{"compound": "Cu3NbS3Se", "space_group": "R3m", "method": "r2SCAN", "lattice constant a [Å]": 7.884, "lattice constant c [Å]": 9.410}
{"compound": "FeCo", "space_group": "Pmma", "method": "PBEsol", "lattice constant a [Å]": 3.902, "lattice constant b [Å]": 2.426, "lattice constant c [Å]": 4.246, "density [g/cm³]": 9.486, "mean distance to the nearest neighbour [Å]": 2.400, "mean distance from Fe to its 12 nearest neighbours [Å]": 2.422, "measured": "FeCo (phase not stated): density 8.3 g/cm³ (Permendur, nominal 50% Co)"}
{"compound": "orthorhombic copper(III) oxide (Cu2O3)", "space_group": "Cmmm, No. 65", "method": "r2SCAN", "lattice constant a [Å]": 7.306, "lattice constant b [Å]": 9.437, "lattice constant c [Å]": 2.866}
{"compound": "K2NiF4-type dicalcium silicate", "system": "scandium atom occupying a calcium lattice site, 1 of 18 replaced", "method": "r2SCAN", "lattice constant a [Å]": 3.560, "lattice constant c [Å]": 11.63, "mean distance from the doped site to its 9 nearest neighbours [Å]": 2.467, "change in volume per atom [%]": -0.458}
{"compound": "tetragonal Mg7Sn", "space_group": "I4/mmm, No. 139", "system": "indium atom occupying a tin lattice site, 1 of 9 replaced", "method": "r2SCAN", "lattice constant a [Å]": 4.459, "lattice constant c [Å]": 18.11, "mean distance from the doped site to its 12 nearest neighbours [Å]": 3.142, "change in volume per atom [%]": -0.107}
{"compound": "triclinic CuO8SrW2", "space_group": "P-1, No. 2", "system": "lanthanum atom occupying a strontium lattice site, 1 of 4 replaced", "method": "r2SCAN", "lattice constant a [Å]": 4.885, "lattice constant b [Å]": 6.025, "lattice constant c [Å]": 6.438, "mean distance from the doped site to its 6 nearest neighbours [Å]": 2.453, "change in volume per atom [%]": -0.134}
{"compound": "tetragonal Ag4CuMg5", "space_group": "P4/mmm, No. 123", "method": "r2SCAN", "lattice constant a [Å]": 3.255, "lattice constant c [Å]": 16.46, "density [g/cm³]": 5.869, "mean distance to the nearest neighbour [Å]": 2.818, "shortest distance between two atoms [Å]": 2.750}
{"compound": "orthorhombic CuSr", "space_group": "Pnma, No. 62", "method": "r2SCAN", "lattice constant a [Å]": 16.49, "lattice constant b [Å]": 4.402, "lattice constant c [Å]": 6.232}
{"compound": "orthorhombic barium triselenide (BaSe3)", "space_group": "Cmcm, No. 63", "system": "sulfur atom occupying a selenium lattice site (4-fold site), S doping level: 16.7%", "method": "HSE06", "lattice constant a [Å]": 8.405, "lattice constant b [Å]": 10.96, "lattice constant c [Å]": 5.947, "mean distance from the doped site to its 2 nearest neighbours [Å]": 2.225, "change in volume per atom [%]": -0.751}
{"compound": "tetragonal InPu", "space_group": "P4/mmm, No. 123", "method": "PBEsol", "lattice constant a [Å]": 3.115, "lattice constant c [Å]": 4.916, "density [g/cm³]": 12.49, "mean distance to the nearest neighbour [Å]": 3.115, "shortest distance between two atoms [Å]": 3.115}
{"compound": "orthorhombic La5Ni2Sb", "space_group": "Fmmm, No. 69", "system": "silicon atom occupying an antimony lattice site, 1 of 4 replaced", "method": "PBEsol", "lattice constant a [Å]": 11.20, "lattice constant b [Å]": 11.21, "lattice constant c [Å]": 13.42, "mean distance from the doped site to its 10 nearest neighbours [Å]": 3.241, "change in volume per atom [%]": -1.615}
{"compound": "cubic perovskite EuH3Li", "system": "aluminum atom occupying a lithium lattice site, 1 of 7 replaced", "method": "PBEsol", "lattice constant a [Å]": 3.679, "mean distance from the doped site to its 6 nearest neighbours [Å]": 1.758, "change in volume per atom [%]": 2.128}
{"compound": "tetragonal B2IrLaRu", "space_group": "I-4m2, No. 119", "method": "r2SCAN", "lattice constant a [Å]": 3.949, "lattice constant c [Å]": 10.14, "density [g/cm³]": 9.532, "mean distance to the nearest neighbour [Å]": 2.340, "shortest distance between two atoms [Å]": 2.121}
{"compound": "monoclinic AgCNO", "space_group": "P2_1/m, No. 11", "system": "tellurium atom occupying a silver lattice site, 1 of 8 replaced", "method": "r²SCAN+D3(BJ)", "lattice constant a [Å]": 3.280, "lattice constant b [Å]": 6.189, "lattice constant c [Å]": 5.888, "mean distance from the doped site to its 2 nearest neighbours [Å]": 2.280, "change in volume per atom [%]": 4.926}
{"compound": "Cd2Hg2SSe3", "space_group": "Pm", "system": "Te substituting for Se (site 1 of 3), 1 in 12", "method": "r2SCAN", "lattice constant a [Å]": 7.068, "lattice constant b [Å]": 4.326, "lattice constant c [Å]": 7.494, "mean distance from the doped site to its 4 nearest neighbours [Å]": 2.802, "change in volume per atom [%]": 1.224}
{"compound": "monoclinic gallium diiodide (GaI2)", "space_group": "C2, No. 5", "method": "HSE06", "lattice constant a [Å]": 11.14, "lattice constant b [Å]": 8.667, "lattice constant c [Å]": 7.319, "density [g/cm³]": 3.867, "mean distance to the nearest neighbour [Å]": 2.680, "β of the conventional cell [°]": 128.1}
{"compound": "rhombohedral GeSi6Sn7", "space_group": "R3m, No. 160", "system": "lead atom occupying a tin lattice site (site 6 of 7), 1 of 21 replaced", "method": "r2SCAN", "lattice constant a [Å]": 4.250, "lattice constant c [Å]": 73.83, "mean distance from the doped site to its 4 nearest neighbours [Å]": 2.752, "change in volume per atom [%]": 0.309}
{"compound": "hexagonal yttrium indium oxide", "space_group": "P6_3cm, No. 185", "method": "PBEsol", "lattice constant a [Å]": 6.270, "lattice constant c [Å]": 12.22, "measured": "a = 6.273, c = 12.256 Å (powder X-ray diffraction)"}
{"compound": "Mn2CrGeS6", "space_group": "R3", "method": "r2SCAN", "lattice constant a [Å]": 6.146, "lattice constant c [Å]": 16.54}
{"compound": "AgAlTe2", "space_group": "I-42d", "system": "V substituting for Al, 1 in 8", "method": "HSE06", "lattice constant a [Å]": 6.381, "lattice constant c [Å]": 12.14, "mean distance from the doped site to its 4 nearest neighbours [Å]": 2.653, "change in volume per atom [%]": 0.199}
{"compound": "trigonal ordered Hf0.5Zr0.5Sb0.5As0.5", "space_group": "P-3m1, No. 164", "system": "phosphorus atom occupying an arsenic lattice site (next to 6 Zr), 1 of 8 replaced", "method": "r2SCAN", "lattice constant a [Å]": 3.910, "lattice constant c [Å]": 13.24, "mean distance from the doped site to its 6 nearest neighbours [Å]": 2.583, "change in volume per atom [%]": -0.572}
{"compound": "beta1-AlCu3", "space_group": "Fm-3m, No. 225", "system": "silver atom occupying an aluminum lattice site, 1 of 8 replaced", "method": "r2SCAN", "lattice constant a [Å]": 5.801, "mean distance from the doped site to its 8 nearest neighbours [Å]": 2.571, "change in volume per atom [%]": 0.988}
{"compound": "hexagonal C2GeHf4Zn", "space_group": "P-6m2, No. 187", "system": "scandium atom occupying a hafnium lattice site (site 2 of 2), 1 of 16 replaced", "method": "r2SCAN", "lattice constant a [Å]": 3.281, "lattice constant c [Å]": 13.83, "mean distance from the doped site to its 3 nearest neighbours [Å]": 2.327, "change in volume per atom [%]": 0.196}
{"compound": "CaFe2SiP", "system": "(100) film, about 8 Å thick", "method": "PBEsol", "lattice constant a [Å]": 3.852, "lattice constant b [Å]": 9.582, "mean distance to the nearest neighbour [Å]": 2.348, "height between the outermost atoms [Å]": 5.972}